{"compound": "M'-type O4TaY", "method": "r2SCAN", "hole eff. mass (directional harmonic avg.) [m_e]": 1.919}
{"compound": "PtP2", "space_group": "Pa-3", "system": "on the lattice of PtAs2", "method": "LDA", "hole eff. mass (directional harmonic avg.) [m_e]": 0.207}
{"compound": "GeN2Zn", "space_group": "R-3m", "system": "(10-10)-plane biaxial strain: +0.5%", "method": "r2SCAN", "remark": "doubtful", "hole eff. mass (directional harmonic avg.) [m_e]": 0.621}
{"compound": "AsIn3P2", "space_group": "I-4m2", "system": "(100)-plane biaxial strain: +0.8%", "method": "r2SCAN", "hole eff. mass (directional harmonic avg.) [m_e]": 0.111, "ΔE vs. the undeformed cell [meV per atom]": 1.352, "⟨σ∥⟩ (tension positive) [GPa]": 1.008}
{"compound": "O4TiZr", "space_group": "R-3m", "system": "P = 10 GPa", "method": "r2SCAN", "hole eff. mass (directional harmonic avg.) [m_e]": 0.729}
{"compound": "Cd2S2SeZn", "space_group": "Imm2", "method": "PBEsol", "hole eff. mass (directional harmonic avg.) [m_e]": 0.260}
{"compound": "GeSi3", "space_group": "Pmn21", "system": "+1.5% (001) biaxial strain, out-of-plane dimension fixed", "method": "GFN1-xTB (tight binding)", "hole eff. mass (directional harmonic avg.) [m_e]": 0.255, "ΔE vs. the undeformed cell [meV per atom]": 5.508, "⟨σ∥⟩ (tension positive) [GPa]": 2.487}
{"compound": "InGaAl2S6", "space_group": "P-3m1", "method": "SCAN", "hole eff. mass (directional harmonic avg.) [m_e]": 0.414}
{"compound": "GeO8Ti2Zr", "space_group": "P2", "system": "+3% uniaxial deformation along [010], cell otherwise fixed", "method": "LDA", "remark": "doubtful", "hole eff. mass (directional harmonic avg.) [m_e]": 3.445}
{"compound": "Al5AsInSb5", "space_group": "Cm", "method": "TPSS", "remark": "doubtful", "hole eff. mass (directional harmonic avg.) [m_e]": 0.171}
{"compound": "B3In3N8Sc2", "space_group": "Pm", "method": "r2SCAN", "hole eff. mass (directional harmonic avg.) [m_e]": 0.638}
{"compound": "tetragonal BaTiO3", "space_group": "P4mm", "system": "-4.5% uniaxial strain along [001]", "method": "PBE", "remark": "doubtful", "hole eff. mass (directional harmonic avg.) [m_e]": 1.157}
{"compound": "zincblende GaP", "method": "r2SCAN", "hole eff. mass (directional harmonic avg.) [m_e]": 0.227, "experiment": "hole mass 0.6 m_e (weighted average)"}
{"compound": "Mg4SSeTe2", "space_group": "P3m1", "method": "PBEsol", "hole eff. mass (directional harmonic avg.) [m_e]": 0.505}
{"compound": "CsGaTe2", "space_group": "C2/c", "system": "(010)-plane biaxial strain: -1%", "method": "PBE+D3(BJ)", "hole eff. mass (directional harmonic avg.) [m_e]": 0.752}
{"compound": "Al2AsGaInP2Sb", "space_group": "Pm", "system": "shear strain of +1.5% between the [001] and [010] directions", "method": "PBEsol", "remark": "doubtful: the gap is so narrow that the bands may be inverted", "hole eff. mass (directional harmonic avg.) [m_e]": 0.159}
{"compound": "arsenopyrite AsFeS", "system": "(100)-plane biaxial strain: -3%", "method": "LDA", "remark": "doubtful", "hole eff. mass (directional harmonic avg.) [m_e]": 0.867, "ΔE vs. the undeformed cell [meV per atom]": 38.29, "⟨σ∥⟩ (tension positive) [GPa]": -15.70}
{"compound": "TlSbO2", "space_group": "P4mm", "method": "PBEsol+D3(BJ)", "hole eff. mass (directional harmonic avg.) [m_e]": 0.706}
{"compound": "MoS4W", "system": "freestanding sheet, εxx = +1.5%, other strain components zero, x ∥ shortest lattice vector", "method": "GFN1-xTB (tight binding)", "hole eff. mass (directional harmonic avg.) [m_e]": 1.089, "ΔE vs. the undeformed cell [meV per atom]": 2.091, "uniaxial membrane stress (negative in compression) [N/m]": 1.436}
{"compound": "K2AgAlCl6", "space_group": "Fm-3m", "system": "-0.8% biaxial strain in the (001) plane", "method": "GLLB-SC", "remark": "doubtful", "hole eff. mass (directional harmonic avg.) [m_e]": 1.039}
{"compound": "O8Si3Sn", "space_group": "P3m1", "method": "PBEsol", "hole eff. mass (directional harmonic avg.) [m_e]": 2.165}
{"compound": "HfSiO4", "space_group": "C2", "system": "at 4 GPa", "method": "PW91", "remark": "doubtful", "hole eff. mass (directional harmonic avg.) [m_e]": 3.047}
{"compound": "Ni3Rb2S4", "space_group": "Fmmm", "system": "-2.25% uniaxial deformation along [010]", "method": "LAK", "remark": "doubtful", "hole eff. mass (directional harmonic avg.) [m_e]": 1.840}
{"compound": "monoclinic ZrO2", "space_group": "P21/c", "system": "-1% biaxial strain in the (001) plane", "method": "PBEsol", "remark": "doubtful", "hole eff. mass (directional harmonic avg.) [m_e]": 2.896}
{"compound": "spinel MgO4Rh2", "method": "revPBE", "hole eff. mass (directional harmonic avg.) [m_e]": 2.743}
{"compound": "BiSbTe3", "system": "freestanding sheet", "method": "PBE", "hole eff. mass (directional harmonic avg.) [m_e]": 0.525}
{"compound": "2H-WS2", "space_group": "P63/mmc", "method": "GFN1-xTB (tight binding)", "hole eff. mass (directional harmonic avg.) [m_e]": 0.639, "shear modulus (VRH average) [GPa]": 36.85, "VRH Young's modulus [GPa]": 92.59, "second-order elastic constant C11 [GPa]": 204.7, "second-order elastic constant C12 [GPa]": 40.01, "experiment": "WS2 (P63/mmc): Young's modulus 302.4 GPa (monolayer); WS2 (single-layer 2H, P63/mmc): hole mass 0.45 m_e (monolayer, doped, 85 K, ARPES)"}
{"compound": "BaGe3O9Sn", "space_group": "P-6c2", "method": "WC", "hole eff. mass (directional harmonic avg.) [m_e]": 4.044}
{"compound": "Al2In2N5Y", "space_group": "Cm", "method": "PBE", "hole eff. mass (directional harmonic avg.) [m_e]": 1.567}
{"compound": "AlB5N3P3", "space_group": "Amm2", "method": "r2SCAN+D3(BJ)", "hole eff. mass (directional harmonic avg.) [m_e]": 0.242}
{"compound": "HfO4Zr", "space_group": "Pmmn", "system": "P = 1.5 GPa", "method": "PBEsol", "remark": "doubtful", "hole eff. mass (directional harmonic avg.) [m_e]": 1.211}
{"compound": "AlGaInP3", "space_group": "P3m1", "method": "PBEsol", "hole eff. mass (directional harmonic avg.) [m_e]": 0.236, "shear modulus (VRH average) [GPa]": 41.92, "VRH Young's modulus [GPa]": 106.7, "second-order elastic constant C11 [GPa]": 139.8, "second-order elastic constant C12 [GPa]": 49.00}